cubic WPt$_{7}$ (Fm-3m, no. 225) by PET-OMat-S (machine-learned potential) -> longitudinal sound speed in the polycrystalline material 4.089 km s⁻¹, isotropic aggregate V$_{S}$ 1.855 km s⁻¹, elastic Debye temperature θ$_{D}$ 249.3 K
WMn2Ni (P4/mmm) by GGA-PBEsol -> longitudinal sound speed in the polycrystalline material 5.980 km s⁻¹, isotropic aggregate V$_{S}$ 3.200 km s⁻¹, elastic Debye temperature θ$_{D}$ 469.0 K
cubic NbCo$_{3}$Te$_{4}$ (P-43m, no. 215) by PET-OMat-S (machine-learned potential) -> longitudinal sound speed in the polycrystalline material 2.652 km s⁻¹, isotropic aggregate V$_{S}$ 1.164 km s⁻¹, elastic Debye temperature θ$_{D}$ 136.7 K
fcc aluminium by PET-OMat-S (machine-learned potential) -> longitudinal sound speed in the polycrystalline material 6.408 km s⁻¹, isotropic aggregate V$_{S}$ 3.140 km s⁻¹, elastic Debye temperature θ$_{D}$ 413.1 K [observed: longitudinal speed of sound 6.42 km/s (polycrystal, 295 K), transverse speed of sound 3.04 km/s (298 K), Debye temperature 395 K (approximate value)]
cubic LiCo$_{3}$C (Pm-3m, no. 221) by SevenNet-l3i5 (machine-learned potential) -> longitudinal sound speed in the polycrystalline material 6.321 km s⁻¹, isotropic aggregate V$_{S}$ 3.157 km s⁻¹, elastic Debye temperature θ$_{D}$ 483.5 K
cubic antiperovskite Ca$_{3}$GeO (Pm-3m, no. 221) by GGA-PBEsol -> longitudinal sound speed in the polycrystalline material 6.285 km s⁻¹, isotropic aggregate V$_{S}$ 3.955 km s⁻¹, elastic Debye temperature θ$_{D}$ 473.4 K
cubic VNbFe$_{4}$ (F-43m, no. 216), at the lattice parameters of VReFe$_{4}$ by SevenNet-0 (machine-learned potential) -> longitudinal sound speed in the polycrystalline material 7.858 km s⁻¹, isotropic aggregate V$_{S}$ 3.207 km s⁻¹, elastic Debye temperature θ$_{D}$ 482.8 K
L12 Ni$_{3}$Pt by SevenNet-l3i5 (machine-learned potential) -> longitudinal sound speed in the polycrystalline material 4.981 km s⁻¹, isotropic aggregate V$_{S}$ 2.458 km s⁻¹, elastic Debye temperature θ$_{D}$ 357.4 K
tetragonal Fe$_{3}$Ni (P4/mmm, no. 123) by r²SCAN -> longitudinal sound speed in the polycrystalline material 6.077 km s⁻¹, isotropic aggregate V$_{S}$ 3.179 km s⁻¹, elastic Debye temperature θ$_{D}$ 468.4 K
Ga5P2As2Sb (C2) by GGA-PBEsol -> longitudinal sound speed in the polycrystalline material 5.080 km s⁻¹, isotropic aggregate V$_{S}$ 2.959 km s⁻¹, elastic Debye temperature θ$_{D}$ 345.8 K
pyrite-type lead(IV) oxide by vdW-DF3-opt1 -> longitudinal sound speed in the polycrystalline material 4.776 km s⁻¹, isotropic aggregate V$_{S}$ 2.455 km s⁻¹, elastic Debye temperature θ$_{D}$ 349.4 K
cubic TaNi$_{2}$ (Fd-3m, no. 227) by EAM (force field) -> longitudinal sound speed in the polycrystalline material 4.513 km s⁻¹, isotropic aggregate V$_{S}$ 2.326 km s⁻¹, elastic Debye temperature θ$_{D}$ 332.9 K
Mn8V3CrIr4 (Pm-3m) by PET-OMat-S (machine-learned potential) -> longitudinal sound speed in the polycrystalline material 4.776 km s⁻¹, isotropic aggregate V$_{S}$ 2.378 km s⁻¹, elastic Debye temperature θ$_{D}$ 334.4 K
CrCo (Pm-3m) by GGA-PBEsol (remark: doubtful) -> longitudinal sound speed in the polycrystalline material 6.918 km s⁻¹, isotropic aggregate V$_{S}$ 3.740 km s⁻¹, elastic Debye temperature θ$_{D}$ 557.7 K
cubic NbSb (P2$_{1}$3, no. 198) by PET-OMat-S (machine-learned potential) -> longitudinal sound speed in the polycrystalline material 4.861 km s⁻¹, isotropic aggregate V$_{S}$ 2.535 km s⁻¹, elastic Debye temperature θ$_{D}$ 309.0 K
cubic nickel diphosphide (NiP$_{2}$) (Pa-3, no. 205), at the lattice parameters of PtP$_{2}$ by PET-MAD-S 1.6 (machine-learned potential) -> longitudinal sound speed in the polycrystalline material 5.838 km s⁻¹, isotropic aggregate V$_{S}$ 3.932 km s⁻¹, elastic Debye temperature θ$_{D}$ 510.4 K